{"formula": "orthorhombic KScTi2O6", "sg": "Amm2, #38", "xc": "MACE-MPA-0 (machine-learned potential)", "remark": "without LO-TO splitting", "ω_max(Γ) [1/cm]": 790}
{"formula": "hexagonal Mo3Ru3Ge2Si", "sg": "P-6, #174", "xc": "PET-OMat-S (machine-learned potential)", "remark": "without LO-TO splitting", "ω_max(Γ) [1/cm]": 400}
{"formula": "tetragonal CdZnO2", "sg": "P-4m2, #115", "case": "biaxially strained by -1.2% in the (001) plane", "xc": "PET-MAD-S 1.6 (machine-learned potential)", "remark": "without LO-TO splitting", "ω_max(Γ) [1/cm]": 514}
{"formula": "VC", "sg": "Fm-3m", "case": "on the lattice of TiC", "xc": "PET-OMAD-S (machine-learned potential)", "remark": "without LO-TO splitting", "ω_max(Γ) [1/cm]": 441}
{"formula": "δ-tantalum mononitride", "sg": "Fm-3m, #225", "xc": "DFT (PBE)", "remark": "without LO-TO splitting", "ω_max(Γ) [1/cm]": 385}
{"formula": "orthorhombic CoNi5Cu2Al8", "sg": "Cmmm, #65", "xc": "PET-OMat-S (machine-learned potential)", "remark": "without LO-TO splitting", "ω_max(Γ) [1/cm]": 353}
{"formula": "PbTi2SnO6", "sg": "P4/mmm", "case": "at 12 GPa", "xc": "SevenNet-l3i5 (machine-learned potential)", "remark": "without LO-TO splitting", "ω_max(Γ) [1/cm]": 759}
{"formula": "trigonal PbSiCSn", "sg": "P3m1, #156", "xc": "MACE-MPA-0 (machine-learned potential)", "remark": "without LO-TO splitting", "ω_max(Γ) [1/cm]": 708}
{"formula": "zinc-blende SiGe", "sg": "F-43m", "case": "-1.2% biaxial strain in the (110) plane", "xc": "DFT-LDA", "remark": "without LO-TO splitting", "ω_max(Γ) [1/cm]": 427, "observed": "Si0.5Ge0.5 (diamond-type random alloy, Fd-3m): highest zone-centre phonon 490 cm⁻¹ (film, 300 K, Raman scattering)"}
{"formula": "rhombohedral In2Al3P4As", "sg": "R3m, #160", "case": "lattice fixed to that of Ga2Al3P4As", "xc": "DFT (PBEsol)", "remark": "without LO-TO splitting", "ω_max(Γ) [1/cm]": 501}
{"formula": "Y2BiSbO7", "sg": "Imma", "xc": "MACE-MPA-0 (machine-learned potential)", "remark": "without LO-TO splitting", "ω_max(Γ) [1/cm]": 798}
{"formula": "BaSr2Nb3O9", "sg": "P4/mmm", "xc": "MACE-MPA-0 (machine-learned potential)", "remark": "without LO-TO splitting", "ω_max(Γ) [1/cm]": 560}
{"formula": "tetragonal V2SiN", "sg": "P4/mmm, #123", "xc": "PET-OMat-S (machine-learned potential)", "remark": "not the ground state; without LO-TO splitting", "ω_max(Γ) [1/cm]": 541}
{"formula": "hexagonal HfZr", "sg": "P-6m2, #187", "case": "biaxially strained by +1.5% in the (0001) plane", "xc": "DFT (PBEsol)", "remark": "without LO-TO splitting", "ω_max(Γ) [1/cm]": 138}
{"formula": "trigonal Ga3AlAs3Sb", "sg": "P3m1, #156", "xc": "PET-OMat-S (machine-learned potential)", "remark": "without LO-TO splitting", "ω_max(Γ) [1/cm]": 346}
{"formula": "tetragonal Hf4CrN5", "sg": "I4/m, #87", "xc": "SevenNet-l3i5 (machine-learned potential)", "remark": "without LO-TO splitting", "ω_max(Γ) [1/cm]": 456}
{"formula": "tetragonal BaCaNb2O6", "sg": "P4/mmm, #123", "xc": "MACE-MPA-0 (machine-learned potential)", "remark": "without LO-TO splitting", "ω_max(Γ) [1/cm]": 620}
{"formula": "Pb2SeTe", "sg": "R-3m", "case": "at 0.5 GPa", "xc": "AM05", "remark": "without LO-TO splitting", "ω_max(Γ) [1/cm]": 126}
{"formula": "Mg2AsBr", "sg": "R3m", "case": "at 2 GPa", "xc": "PET-OMAD-S (machine-learned potential)", "remark": "without LO-TO splitting", "ω_max(Γ) [1/cm]": 343}
{"formula": "WNbAl10", "sg": "P312", "xc": "SevenNet-l3i5 (machine-learned potential)", "remark": "without LO-TO splitting", "ω_max(Γ) [1/cm]": 323}
{"formula": "InGaAsP", "sg": "Pmm2", "xc": "DFT (PBE)", "remark": "without LO-TO splitting", "ω_max(Γ) [1/cm]": 306}
{"formula": "rhombohedral Hg2SSe", "sg": "R-3m, #166", "xc": "PET-OMAD-S (machine-learned potential)", "remark": "without LO-TO splitting", "ω_max(Γ) [1/cm]": 201}
{"formula": "rhombohedral LaBiAl2O6", "sg": "R32, #155", "xc": "MACE-MPA-0 (machine-learned potential)", "remark": "without LO-TO splitting", "ω_max(Γ) [1/cm]": 706}
{"formula": "trigonal tellurium", "sg": "P3_121, #152", "case": "+3% equibiaxial strain in (0001), other strain components zero", "xc": "DFT-LDA", "remark": "without LO-TO splitting", "ω_max(Γ) [1/cm]": 126, "observed": "unstrained Te (P3121): highest zone-centre phonon 141.2 cm⁻¹ (powder, Raman)"}